formula; symmetry; system; experiment; functional; remark; result
ordered InTe0.5Se0.5; -; 2D sheet; -; r2SCAN+D3(BJ); -; hole effective mass (harmonic mean over directions) 0.238 mₑ
tetragonal PbZrBa2O6; P4/mmm; -; -; MACE-MPA-0 (machine-learned potential); without LO-TO splitting; maximum zone-center phonon frequency (no LO-TO splitting) 634 1/cm
RuVO4; Cmmm; -; -; LDA; -; D(E) averaged from about 0.2 eV below to about 0.2 eV above E_F 0.580 states/eV per atom
GeSSe; -; sheet; -; PBE; -; lowest zone-center optical phonon frequency (negative if imaginary) 69.69 1/cm
cubic Ni6PtCo; Fm-3m; -; -; PET-OMat-S (machine-learned potential); -; "Voigt–Reuss–Hill shear modulus 95.01 GPa; modulus of elasticity (Hill average) 245.8 GPa; second-order elastic constant C11 278.9 GPa; second-order elastic constant C12 158.4 GPa; second-order elastic constant C44 128.9 GPa; isotropic Poisson ratio (VRH) 0.294"
tetragonal ZnLaSbS; P4/nmm; -4.5% biaxial strain in the (100) plane; -; r2SCAN; -; "unit cell dimension c 9.130 Å; crystal density 6.006 g/cm^3; mean nearest-neighbor separation 2.730 Å; shortest S–neighbor distance in the first coordination shell 2.788 Å; first-shell S bond distance (max.) 2.826 Å; strain component in the direction normal to (100) 5.957 %"
monoclinic Mn2K6O7; P2_1/c; -; -; PBE+U; -; largest local spin magnetic moment μ_spin 2.860 μB
zinc-blende BP; -; +2.25% biaxial strain in the (001) plane, other dimensions held; unstrained BP (F-43m): electronic permittivity = 7.8 (300 K); PBE; -; "lowest zone-center optical phonon frequency (negative if imaginary) 762.5 1/cm; direction-averaged optical dielectric constant 9.201"
tetragonal CdPbO2; P4mm; -; -; LDA; doubtful: it includes the strain energy of another functional's geometry; E_form -1.06 eV/atom
orthorhombic ordered Hf0.5Zr0.5NiAl; Amm2; +1% biaxial strain in the (001) plane; -; PET-OMat-S (machine-learned potential); -; V/N 16.0 Å3/atom
monoclinic ordered Ni2Ge0.5Si0.5; C2/m; on the lattice of Pt4GeSi; -; PBEsol; -; "mean nearest-neighbor separation 2.440 Å; average distance from the Ni site to its 10 nearest neighbors 2.723 Å"
orthorhombic tridymite (SiO2); C2221; +3% biaxial strain in the (100) plane; unstrained SiO2 (C2221): volume = 15.08 Å³/atom (diffraction); PET-OMAD-S (machine-learned potential); -; V/N 16.6 Å3/atom
InVP2Cl2; Cm; -; -; PBE+D3(BJ); -; "crystal density 3.506 g/cm^3; mean nearest-neighbor separation 2.394 Å; lattice parameter a 18.71 Å; b 3.414 Å; unit cell dimension c 4.430 Å; angle between the a and c axes of the conventional cell 90.59 degrees"
ordered In0.5Ga0.5Se; -; 2D sheet, -1.5% biaxial strain in its plane; -; PBE; -; "mean nearest-neighbor separation 2.577 Å; out-of-plane distance between the outermost atoms 5.181 Å; shortest Ga–neighbor distance in the first coordination shell 2.523 Å; first-shell Ga bond distance (max.) 2.641 Å"
orthorhombic Ru3Pt2CoFe2; Pmm2; -; -; PW91; -; magnetic moment 0.74 Bohr magnetons per atom
orthorhombic ordered Cd0.5Zn0.5S0.5Se0.5; Pmm2; -; Cd0.5Zn0.5S0.5Se0.5 (wurtzite, P63mc): band gap = 2.45 eV (film, 300 K, optical transmission); HSEsol; -; theoretical smallest direct gap 1.795 eV